- rock salt titanium carbide in Fm-3m, #225, +2% [111] uniaxial strain: DFT-r2SCAN cell parameter a 4.345 angstrom, mass density 4.851 g/cm³, ⟨dNN⟩ 2.172 angstrom, shortest C–neighbor distance in the first coordination shell 2.172 angstrom, longest C–neighbour distance in the first coordination sphere 2.172 angstrom, average strain perpendicular to the loading direction -0.415 % [measured: unstrained TiC (NaCl (B1) type, Fm-3m): a = 4.329 Å (stoichiometric composition); unstrained TiC (fcc, Fm-3m): density 4.94 g/cm³]
- orthorhombic indium monosulfide in Pnnm, #58: DFT-HSE06 (remark: doubtful: the result may owe much to the strain of another method's geometry) computed band-gap energy 2.2 eV [measured: band gap 1.9 eV (single crystal, 300 K, optical measurements)]
- tetragonal ZrTi3N4 in I4/mmm, #139: SG4 computed band-gap energy 0.0 eV
- tetragonal IrGe2 in I4/mcm, #140: DFT-HSE06 K0 183 GPa
- B19 MoIr in Pmma, #51: PET-OMAD-S (machine-learned potential) E_f -0.3 eV/atom
- tetragonal In5P2As3 in I-4m2, #119, in the In5P2Sb3 lattice: DFT-HSE06 computed band-gap energy 0.0 eV [measured: In5P2As3 (alloy, F-43m): band gap 0.79 eV (film, 77 K, photoluminescence)]
- tetragonal Ca2AgIn in P4/mmm, #123: DFT-PBEsol (remark: doubtful) average Fermi velocity 5.566 10⁵ m/s
- two-layer pseudowollastonite (CaSiO3) in C2/c: DFT-HSE06 computed direct gap Eg,dir 6.603 eV
- trigonal Hg2Cd4S3Se3 in P3m1, #156: SOGGA modulus of rigidity (Hill average) 15.13 GPa, Hill Young's modulus EH 41.71 GPa, elastic tensor component C11 79.55 GPa, elastic tensor component C12 51.05 GPa, elastic tensor component C13 41.82 GPa, elastic tensor component C33 88.03 GPa
- hexagonal VIrCo in P63/mmc, #194, (0001)-plane biaxial strain: +0.75%: DFT-r2SCAN cell parameter a 4.069 angstrom, lattice parameter c 5.200 angstrom, mass density 13.46 g/cm³, ⟨dNN⟩ 2.433 angstrom, shortest V–neighbor distance in the first coordination shell 2.349 angstrom, longest V–neighbour distance in the first coordination sphere 2.685 angstrom
- MgZn3S2Te2 in R3m: PET-OMAD-S (machine-learned potential) lowest zone-center optical phonon frequency (negative if imaginary) 35.30 cm-1
- rhombohedral CdInPS in R3m, #160, uniaxially strained by +2.4% along [0001], zero transverse strain: PET-OMAD-S (machine-learned potential) strain energy per atom 4.785 meV/atom, uniaxial stress (tension positive) 2.513 GPa
- NaAlSbH in P63mc: DFT-PBEsol E_f -0.3 eV/atom
- PbSbNO2 in Ima2: DFT-r2SCAN mass density 9.287 g/cm³, ⟨dNN⟩ 2.129 angstrom, cell parameter a 8.224 angstrom, b 5.730 angstrom, lattice parameter c 5.691 angstrom, average Pb-site bond length (8 nearest neighbors) 2.763 angstrom
- orthorhombic HgMgSe2 in Pmc21, #26: DFT (LDA) (remark: doubtful: it includes the strain energy of another functional's geometry) E_f -0.7 eV/atom
- orthorhombic Cu2GeSSe2 in Imm2, #44: DFT-r2SCAN cell volume per atom 20 A^3/atom
- monoclinic SnGeSi in C2/m, #12, (100)-plane biaxial strain: -1.6%: DFT-PBEsol cell volume per atom 25 A^3/atom
- Sn2PtSe3S3 in P1: rVV10 K0 37 GPa
- monoclinic tungsten diarsenide in C2/m, #12, +1% [010] uniaxial strain: DFT (LDA) computed band-gap energy 0.0 eV
- MgYIr2Ga2 in P-3m1: MACE-MPA-0 (machine-learned potential) lowest zone-center optical phonon frequency (negative if imaginary) 40.68 cm-1
- monoclinic K2TlInO4 in P2/m, #10: r2SCAN+D3(BJ)-ATM E_f -1.5 eV/atom
- trigonal InGa3Al2N6 in P3m1, #156: PET-OMat-S (machine-learned potential) E_f -0.7 eV/atom
- trigonal Sn2S2SeTe in P3m1, #156: r2SCAN+rVV10 (remark: without LO-TO splitting) highest Γ-point phonon frequency 317 cm-1
- cubic Mg2Sc6O in Fm-3m, #225: r2SCAN+rVV10 cell volume per atom 21 A^3/atom